formula; space group; system; method; remark; result; expt.
Zn2AuHf3; P-3m1, No. 164; +2% uniaxial strain parallel to [0001]; PBEsol; -; "lattice parameter a 4.629 Å; unit-cell parameter c 5.838 Å; crystallographic density D_x 13.23 g/cc; avg. NN distance r_NN 2.840 Å; d_min(Au–first shell) 2.858 Å; longest Au bond length in the first coordination shell 2.919 Å"; -
Al8AsP3Sb4; R3m, No. 160; +2% uniaxial strain parallel to [11-20]; PBEsol; -; "lattice parameter a 8.253 Å; unit-cell parameter c 20.25 Å; crystallographic density D_x 3.585 g/cc; avg. NN distance r_NN 2.464 Å; d_min(P–first shell) 2.381 Å; longest P bond length in the first coordination shell 2.501 Å"; -
Ge7Sn; P3m1; -1.5% biaxial strain in the (0001) plane; PBE; -; "lattice parameter a 4.092 Å; unit-cell parameter c 13.68 Å; crystallographic density D_x 5.248 g/cc; avg. NN distance r_NN 2.503 Å; d_min(Sn–first shell) 2.588 Å; longest Sn bond length in the first coordination shell 2.686 Å"; -
fluorite-type NiSi2; -; -; PBEsol; -; "lattice parameter a 5.391 Å; crystallographic density D_x 4.870 g/cc; avg. NN distance r_NN 2.334 Å"; a = 5.406 Å (diffraction), density 4.83 g/cm³ (cubic, 298 K)
Pt5Pd4Fe2Mn; Pmm2, No. 25; -1% uniaxial strain parallel to [010]; PBEsol; -; "lattice parameter a 3.858 Å; lattice constant b 3.813 Å; unit-cell parameter c 11.60 Å; crystallographic density D_x 15.26 g/cc; avg. NN distance r_NN 2.701 Å; d_min(Pd–first shell) 2.693 Å"; -
GdCu5; P6/mmm; +2% uniaxial strain along [11-20]; PBEsol; -; "lattice parameter a 4.987 Å; unit-cell parameter c 4.001 Å; crystallographic density D_x 9.034 g/cc; avg. NN distance r_NN 2.531 Å; d_min(Cu–first shell) 2.456 Å; longest Cu bond length in the first coordination shell 2.544 Å"; unstrained GdCu5 (CaCu5 type, P6/mmm): a = 5.02, c = 4.12 Å
SnZn2GeO6; R3, No. 146; +0.8% isotropic strain within the (0001) plane; PBEsol; -; "lattice parameter a 5.202 Å; unit-cell parameter c 13.49 Å; crystallographic density D_x 6.590 g/cc; avg. NN distance r_NN 1.951 Å; d_min(Zn–first shell) 1.988 Å; longest Zn bond length in the first coordination shell 2.007 Å"; -
Al2GaAs3; P3m1, No. 156; +2.4% isotropic strain within the (0001) plane; PBEsol; -; "lattice parameter a 4.119 Å; unit-cell parameter c 9.724 Å; crystallographic density D_x 4.050 g/cc; avg. NN distance r_NN 2.466 Å; d_min(Al–first shell) 2.461 Å; longest Al bond length in the first coordination shell 2.500 Å"; -
rhombohedral TiBaO3; -; -2% uniaxial strain parallel to [0001]; PBE; -; "lattice parameter a 5.760 Å; unit-cell parameter c 6.955 Å; crystallographic density D_x 5.814 g/cc; avg. NN distance r_NN 2.062 Å; d_min(Ba–first shell) 2.783 Å; longest Ba bond length in the first coordination shell 2.926 Å"; "unstrained TiBaO3 (R3m): a = 5.654, c = 6.954 Å (diffraction); unstrained TiBaO3 (perovskite, P4mm): density 6.02 g/cm³"
IrOsSe4; P2/m, No. 10; -; rVV10; -; "lattice parameter a 5.311 Å; lattice constant b 3.694 Å; unit-cell parameter c 6.489 Å; crystallographic density D_x 9.109 g/cc; avg. NN distance r_NN 2.533 Å; lattice parameter β (conventional cell) 90.07 deg"; -
Ni2FeMn; Pmmm, No. 47; -; PBE; -; "lattice parameter a 2.626 Å; lattice constant b 3.431 Å; unit-cell parameter c 5.256 Å; crystallographic density D_x 8.001 g/cc; avg. NN distance r_NN 2.522 Å; d_min(Mn–first shell) 2.542 Å"; -
MnCr2O4; F-43m; -; PBEsol; -; "lattice parameter a 8.360 Å; crystallographic density D_x 5.068 g/cc; avg. NN distance r_NN 1.987 Å; d_min(O–first shell) 1.984 Å; longest O bond length in the first coordination shell 2.003 Å"; MnCr2O4 (cubic, Fd-3m): density 4.97 g/cm³ (293 K)
ThCr2Si2-type Fe2BaAs2; -; -1.5% isotropic strain within the (110) plane; PBE; doubtful; "lattice parameter a 3.960 Å; unit-cell parameter c 12.43 Å; crystallographic density D_x 6.796 g/cc; avg. NN distance r_NN 2.523 Å; d_min(As–first shell) 2.314 Å; longest As bond length in the first coordination shell 2.314 Å"; unstrained Fe2BaAs2 (I4/mmm): a = 3.961, c = 13.02 Å (293 K, diffraction)
SnGe3Se2Te2; Pm, No. 6; -; rev-vdW-DF2; -; "lattice parameter a 4.496 Å; lattice constant b 4.125 Å; unit-cell parameter c 11.54 Å; crystallographic density D_x 5.819 g/cc; avg. NN distance r_NN 2.711 Å; lattice parameter β (conventional cell) 90.76 deg"; -
Pd2As; Cmc21, No. 36; +0.75% isotropic strain within the (001) plane; r²SCAN; -; "lattice parameter a 3.431 Å; lattice constant b 17.01 Å; unit-cell parameter c 6.517 Å; crystallographic density D_x 10.05 g/cc; avg. NN distance r_NN 2.495 Å; d_min(As–first shell) 2.470 Å"; "Pd2As (Cmc21): a = 3.245, b = 16.844, c = 6.576 Å (on the paper's own axes); unstrained Pd2As (palladoarsenide, P2/m): density 10.54 g/cm³ (X-ray density)"
Fe2OSe; Cmmm, No. 65; +1% isotropic strain within the (001) plane; PBEsol; -; "lattice parameter a 5.478 Å; lattice constant b 5.494 Å; unit-cell parameter c 3.509 Å; crystallographic density D_x 6.500 g/cc; avg. NN distance r_NN 2.108 Å; d_min(Fe–first shell) 1.939 Å"; -
Ge2InSbTe5; P3m1, No. 156; +3% uniaxial strain parallel to [1-100]; rVV10; -; "lattice parameter a 4.405 Å; unit-cell parameter c 17.36 Å; crystallographic density D_x 5.915 g/cc; avg. NN distance r_NN 2.962 Å; d_min(Sb–first shell) 3.040 Å; longest Sb bond length in the first coordination shell 3.243 Å"; unstrained Ge2InSbTe5 (trigonal, P-3m1): density 6.4356 g/cm³ (X-ray density from lattice parameters)
NiCo2RuSi8; R3m, No. 160; -; r²SCAN; -; "lattice parameter a 3.776 Å; unit-cell parameter c 38.35 Å; crystallographic density D_x 5.283 g/cc; avg. NN distance r_NN 2.295 Å; d_min(Ru–first shell) 2.386 Å; longest Ru bond length in the first coordination shell 2.556 Å"; -
ReHfS2Se2; P3m1, No. 156; +1.5% isotropic strain within the (0001) plane; PBE+D3(BJ); -; "lattice parameter a 3.482 Å; unit-cell parameter c 12.03 Å; crystallographic density D_x 7.710 g/cc; avg. NN distance r_NN 2.523 Å; d_min(Hf–first shell) 2.534 Å; longest Hf bond length in the first coordination shell 2.660 Å"; -
ScInNAs; P3m1, No. 156; -; PBE; -; "lattice parameter a 3.885 Å; unit-cell parameter c 6.389 Å; crystallographic density D_x 4.945 g/cc; avg. NN distance r_NN 2.305 Å"; -
Pb5STe4; I4/mmm, No. 139; -; PBE; -; "lattice parameter a 4.582 Å; unit-cell parameter c 32.26 Å; crystallographic density D_x 7.740 g/cc; avg. NN distance r_NN 3.154 Å"; -
wurtzite GaSb; P63mc, No. 186; -; PBEsol; -; "lattice parameter a 4.306 Å; unit-cell parameter c 7.098 Å; crystallographic density D_x 5.579 g/cc; avg. NN distance r_NN 2.642 Å; d_min(Sb–first shell) 2.642 Å; longest Sb bond length in the first coordination shell 2.654 Å"; GaSb (F-43m): density 5.62 g/cm³ (298 K)
CdZnTe2; P3m1; +0.75% biaxial strain in the (0001) plane; PBE; -; "lattice parameter a 4.543 Å; unit-cell parameter c 7.425 Å; crystallographic density D_x 5.418 g/cc; avg. NN distance r_NN 2.736 Å; d_min(Te–first shell) 2.683 Å; longest Te bond length in the first coordination shell 2.859 Å"; -
GaSc3O6; R3, No. 146; -; PBE; -; "lattice parameter a 5.297 Å; unit-cell parameter c 14.19 Å; crystallographic density D_x 4.343 g/cc; avg. NN distance r_NN 2.029 Å"; -